r²SCAN gives a neutral vacant Ta site in HfTaB4 (P6/mmm) (54-atom cell) a N(E) within ~0.4 eV of E_F of 0.167 states/eV per atom.
HSE06 gives Ti substituting for Nb in Ta2NbWC3 (R3m) (1 in 4) a substitutional energy of -0.79 eV.
r²SCAN predicts that CsH2AsO4 (Fdd2) (remark: doubtful) has a direction-averaged hole mass m_h (harmonic mean) of 6.455 m_0.
PET-MAD-S 1.6 (machine-learned potential) gives Ba2MgAsSb (Cmc21) an isotropic shear modulus μ (Hill approximation) of 19.96 GPa, a Young's modulus (Voigt–Reuss–Hill average) of 49.82 GPa, a Voigt-Reuss-Hill Poisson ratio ν_VRH of 0.248, a v_L (polycrystal) of 3.566 km s⁻¹, a transverse sound velocity v_t of the polycrystalline aggregate of 2.064 km s⁻¹ and a Debye characteristic temperature from elastic data of 208.2 K.
MS1 predicts that a sheet of ZrNCl has an E_vac − E_VBM of 6.67 eV.
HSE06 predicts that Ca2MnBr6 (C2/m) (remark: doubtful: it includes the strain energy of another functional's geometry) has an enthalpy of formation of -1.96 eV per atom.
HSE06 predicts that a MnFe2Ni3(100) slab (P4/nmm) (7.0 Å film) has a calculated E_g of 0.00 eV.
HSE06 predicts that Ba3Sr (Cmcm) has a N(E) within ~0.2 eV of E_F of 1.073 states/eV per atom.
WC predicts that a neutral Sb vacancy in Li2PdSb (F-43m) (32-atom cell) has a N(E) within ~0.4 eV of E_F of 0.326 states/eV per atom.
MACE-MPA-0 (machine-learned potential) gives an AlBP2(100) slab (Pmn21) (5.2 Å film) a specific surface energy of 0.50 J/m^2.
r2SCAN+rVV10 predicts that an Ag-on-Fe substitution in LiLa2FeO6 (R-3) (1 in 4) (remark: not the ground state) has a calculated largest energy gap near the Fermi level of 1.369 eV and a calculated HOMO-LUMO gap of 1.369 eV.
r²SCAN gives the (100) surface of ZnAl (P4/nmm) (12.7 Å film) a calculated E_g of 0.00 eV.
HSE06 gives an Al-on-Zn substitution (site 1 of 3) in Cd3HgZn3Te7 (R3m) (1 in 9) a calculated largest energy gap near the Fermi level of 0.720 eV and a calculated HOMO-LUMO gap of 0.000 eV.
r²SCAN gives a CsYMnBr6(11-20) slab (P312) (7.0 Å film) a highest spin moment of any atom of 4.474 μB.
r²SCAN predicts that Ta substituting for Ti (site 1 of 3) in Ti10Ga6C (P-31m) (3.33% Ta) has a N(E) within ~0.4 eV of E_F of 0.822 states/eV per atom.
PBEsol gives ordered Ru2Si2.25Ge0.75 (C2) (remark: doubtful: the cell and its end members may not have kept one structure) an energy relative to the composition-weighted average of Ru2Ge3 and Ru2Si3 in their P-4c2 forms of 18.39 meV atom⁻¹.
r²SCAN gives Hf2Zr2C2SO (P2/m) a ρ_calc of 9.195 g/cm³, a nearest-neighbor distance averaged over all atoms of 2.334 Å, a cell length a of 5.790 Å, a lattice parameter b of 3.340 Å, a unit cell dimension c of 11.59 Å and an angle between the a and c axes of the conventional cell of 99.67 °.
r²SCAN predicts that a neutral F vacancy in SrRhF6 (R-3m) (24-atom cell, from the pure elements) (remark: doubtful: the reference from which the result counts may be unsound) has an E_form of 2.75 eV.
r²SCAN gives Cs2PtF6 (Fm-3m) a calculated E_g of 3.20 eV.
r²SCAN gives GaAl2P2Sb (Cm) a V/N of 23.1 Å^3/atom.
r²SCAN gives a Sr2ScSbO6(010) slab (P21/c) (11.4 Å film) an electron affinity of 3.47 eV.
HSE12s predicts that an Au8In(100) slab (C2/m) (4.3 Å film) (remark: doubtful: it includes the strain energy of another functional's geometry) has a specific surface energy of 0.95 J/m^2.
HSE06 gives YZr2Pt9 (P4/mmm) a N(E) within ~0.4 eV of E_F of 0.287 states/eV per atom.
PBEsol predicts that ordered Sr0.75Ca0.25S (P4/mmm) has a Debye characteristic temperature from elastic data of 358.5 K.
r²SCAN predicts that a neutral vacant C site (site 5 of 6) in WMoSi4C6 (P3m1) (48-atom cell) has a N(E) within ~0.4 eV of E_F of 0.311 states/eV per atom.
vdW-DF2 gives a Re-on-Si substitution in davemaoite (CaSiO3) (Pm-3m) (1 in 8) a calculated HOMO-LUMO gap of 1.182 eV.
HSE06 gives RuAl2 (Fddd) a calculated largest energy gap near the Fermi level of 0.612 eV and a calculated HOMO-LUMO gap of 0.612 eV. As measured, RuAl2 (Fddd) has a band gap of 0.3 eV (polycrystal, 95% dense, Arrhenius fit of resistivity above 500 K).
r2SCAN+D3(BJ) predicts that SrYAgSTe2 (Cmcm) (remark: doubtful: it includes the strain energy of another functional's geometry) has an enthalpy of formation of -1.60 eV per atom.
r²SCAN gives Sc3PdGa2 (P4/mmm) a N(E) within ~0.4 eV of E_F of 0.514 states/eV per atom, an isotropic shear modulus μ (Hill approximation) of 41.76 GPa, a Young's modulus (Voigt–Reuss–Hill average) of 109.2 GPa, an elastic stiffness constant C11 of 127.5 GPa, an elastic stiffness constant C12 of 83.14 GPa and an elastic stiffness constant C13 of 77.61 GPa.
HSE06 gives a SrNiAl2(11-20) slab (R-3m) (8.3 Å film) a work function φ of 3.47 eV.
PBEsol predicts that N substituting for O in tetragonal YOCl (P4/nmm) (1 in 8) has a substitutional energy of 5.86 eV.
WC gives a Mg4CuIn(100) slab (C2/c) (7.6 Å film) (remark: doubtful: it includes the strain energy of another functional's geometry) a specific surface energy of 1.05 J/m^2.